Computed values

CsCl-type TiAu by DFT-PBE → volume per atom 17.6 Å3/atom [experiment: volume = 17.23 Å³/atom (diffraction)]
Al4P2AsSb (R3m) by GFN1-xTB (tight binding) → volume per atom 22.2 Å3/atom
BiFeS3 (#160), at 4 GPa by DFT-PBEsol → volume per atom 17.9 Å3/atom
Ta3SeI7 (P63mc) by PBE+D3(BJ) → volume per atom 30.0 Å3/atom
Ca4AlGa3Si4H4 (#156) by DFT-PBEsol → volume per atom 16.5 Å3/atom
ordered Hf0.75Ti0.25N (#221) by SevenNet-0 (machine-learned potential) → volume per atom 11.3 Å3/atom
Ba2LaCu2NbO8 (#123) by DFT-PBEsol → volume per atom 13.3 Å3/atom
VHfCN (R3m), -1% uniaxial strain along [1-100] by PET-OMat-S (machine-learned potential) → volume per atom 10.5 Å3/atom
B2 AgZn by DFT-PBE → volume per atom 16.2 Å3/atom [experiment: volume = 15.72 Å³/atom (diffraction)]
V2WNb2C5 (R-3m), -1% biaxial strain in the (0001) plane by PET-OMAD-S (machine-learned potential) → volume per atom 9.9 Å3/atom
Pb6SeTe5 (#12), +1.2% isotropic strain within the (100) plane by GFN1-xTB (tight binding) → volume per atom 29.5 Å3/atom
ordered Hf0.75Zr0.25O2 (#25), -0.8% isotropic strain within the (001) plane by DFT-PBE → volume per atom 11.2 Å3/atom
Ge2SbAlTe5 (#156), +2% isotropic strain within the (0001) plane by rev-vdW-DF2 → volume per atom 28.9 Å3/atom
TiNb (#166), at 2.5 GPa by DFT-PBE → volume per atom 17.7 Å3/atom
ordered GaSe0.5S0.5 (#187) by PBE+D3(BJ) → volume per atom 23.1 Å3/atom
RuCo8Ni (P3m1) by DFT-PBEsol → volume per atom 10.7 Å3/atom
In4NSb3 (#115) by DFT-PBEsol → volume per atom 28.7 Å3/atom
ordered Si0.5Ge0.5 (#119), at 2 GPa by DFT-PBEsol → volume per atom 16.4 Å3/atom
TiVSi2 (#25) by DFT-PBE → volume per atom 13.8 Å3/atom
LiCaAlP2 (#47), -0.75% isotropic strain within the (001) plane by DFT-PBE → volume per atom 24.1 Å3/atom
ErCo2In3 (#63) by DFT-PBE → volume per atom 19.2 Å3/atom
ordered Mg0.8Zn0.2Se (#87) by PBEsol+U → volume per atom 19.9 Å3/atom
Cs2PbSnF6 (#123) by DFT-r2SCAN → volume per atom 21.9 Å3/atom
wurtzite InP (#186) by DFT (LDA) → volume per atom 24.9 Å3/atom [experiment: InP (F-43m): volume = 25.41 Å³/atom (diffraction)]